{"compound": "beta-TaNO", "space_group": "P21/c", "system": "Ga substituting for Ta, 1 in 8", "method": "DFT-PBEsol", "remark": "doubtful: the moment doesn't fit the electron count, so bands are partly filled on this k-mesh", "theoretical max. energy gap near E_F [eV]": 1.258, "theoretical gap between the highest occupied and lowest unoccupied levels [eV]": 0.000, "experimental value": "undoped TaNO (P21/c): band gap = 2.5 eV"}
{"compound": "monoclinic ordered Ga0.4Al0.6N", "space_group": "C2/m, No. 12", "system": "neutral O in an interstitial position (O_{i}), 40-atom supercell", "method": "r2SCAN0", "theoretical max. energy gap near E_F [eV]": 5.250, "theoretical gap between the highest occupied and lowest unoccupied levels [eV]": 5.250, "experimental value": "Ga0.4Al0.6N (alloy, P63mc): band gap = 5.0 eV (film, 10 K, band-edge photoluminescence peak)"}
{"compound": "rhombohedral sodium lanthanum selenide (NaLaSe2)", "space_group": "R-3m, No. 166", "system": "neutral vacant Se site (VSe), 52-atom supercell", "method": "r2SCAN+rVV10", "remark": "doubtful: the moment doesn't fit the electron count, so bands are partly filled on this k-mesh", "theoretical max. energy gap near E_F [eV]": 1.592, "theoretical gap between the highest occupied and lowest unoccupied levels [eV]": 0.000}
{"compound": "monoclinic BaLaNiBiO6", "space_group": "Cm, No. 8", "system": "neutral vacant O site (VO) (site 2 of 4), 30-atom supercell", "method": "DFT-HSE06", "theoretical max. energy gap near E_F [eV]": 0.916, "theoretical gap between the highest occupied and lowest unoccupied levels [eV]": 0.916}
{"compound": "tetragonal rubidium silver iodide (RbAgI2)", "space_group": "I-4m2, No. 119", "system": "neutral vacant Rb site (VRb), 36-atom supercell", "method": "DFT-PBEsol", "theoretical max. energy gap near E_F [eV]": 2.126, "theoretical gap between the highest occupied and lowest unoccupied levels [eV]": 0.000}
{"compound": "Ga2Se2Te", "space_group": "I41md", "system": "Ge substituting for Se, 1 in 16", "method": "PBEsol0", "theoretical max. energy gap near E_F [eV]": 3.070, "theoretical gap between the highest occupied and lowest unoccupied levels [eV]": 3.070}
{"compound": "alpha-TeO2", "space_group": "P41212, No. 92", "system": "Ga dopant on a Te site (GaTe), 1/8 substitution", "method": "r2SCAN+D3(BJ)", "theoretical max. energy gap near E_F [eV]": 3.104, "theoretical gap between the highest occupied and lowest unoccupied levels [eV]": 0.000, "experimental value": "undoped TeO2 (P41212): optical gap = 3.5 eV"}
{"compound": "orthorhombic MgSiN2", "space_group": "Pna21, No. 33", "system": "Sb dopant on a Mg site (SbMg), 1/8 substitution", "method": "DFT-r2SCAN", "theoretical max. energy gap near E_F [eV]": 1.028, "theoretical gap between the highest occupied and lowest unoccupied levels [eV]": 0.722, "experimental value": "undoped MgSiN2 (Pna21): band gap = 5.6 eV (X-ray emission and absorption)"}
{"compound": "RbTlCdSe2", "space_group": "C2/m", "system": "As substituting for Se (3-fold site), 1 in 12", "method": "DFT-HSE06", "theoretical max. energy gap near E_F [eV]": 0.974, "theoretical gap between the highest occupied and lowest unoccupied levels [eV]": 0.889, "net spin magnetic moment per cell [μ_B]": 1, "highest spin magnetic moment among all atomic sites [μ_B]": 0.375}
{"compound": "tetragonal Cu2ZnGeTe4", "space_group": "I-42m, No. 121", "system": "Co dopant on a Zn site (CoZn), 1/4 substitution", "method": "N12-SX", "remark": "doubtful", "theoretical max. energy gap near E_F [eV]": 0.375, "theoretical gap between the highest occupied and lowest unoccupied levels [eV]": 0.375}
{"compound": "monoclinic lithium barium zirconium sulfide (Li2Ba2ZrS5)", "space_group": "C2/m, No. 12", "system": "Zn dopant on a Li site (ZnLi), 1/6 substitution", "method": "vdW-DF3-opt1", "theoretical max. energy gap near E_F [eV]": 1.013, "theoretical gap between the highest occupied and lowest unoccupied levels [eV]": 0.000}
{"compound": "TiSn3S6Se2", "space_group": "R-3m", "system": "Sb substituting for Se, 1 in 4", "method": "DFT-HSE06", "theoretical max. energy gap near E_F [eV]": 0.497, "theoretical gap between the highest occupied and lowest unoccupied levels [eV]": 0.000}
{"compound": "trigonal Cd3Zn5S4Se4", "space_group": "P3m1, No. 156", "system": "neutral Zn self-interstitial (Zn_{i}), 48-atom supercell", "method": "DFT-HSE06", "theoretical max. energy gap near E_F [eV]": 0.930, "theoretical gap between the highest occupied and lowest unoccupied levels [eV]": 0.918}
{"compound": "monoclinic ordered CdS0.25Se0.75", "space_group": "Pm, No. 6", "system": "neutral vacant Se site (VSe) (site 2 of 6), 32-atom supercell", "method": "DFT-PBEsol", "theoretical max. energy gap near E_F [eV]": 1.095, "theoretical gap between the highest occupied and lowest unoccupied levels [eV]": 1.095}
{"compound": "orthorhombic ordered PbS0.75Te0.25", "space_group": "Amm2, No. 38", "method": "DFT-HSE06", "theoretical max. energy gap near E_F [eV]": 0.517, "theoretical gap between the highest occupied and lowest unoccupied levels [eV]": 0.517}
{"compound": "orthorhombic Li-Sr-Bi compound LiSrBi", "space_group": "Pnma, No. 62", "system": "Ba dopant on a Sr site (BaSr), 1/8 substitution", "method": "DFT-r2SCAN", "theoretical max. energy gap near E_F [eV]": 0.938, "theoretical gap between the highest occupied and lowest unoccupied levels [eV]": 0.938}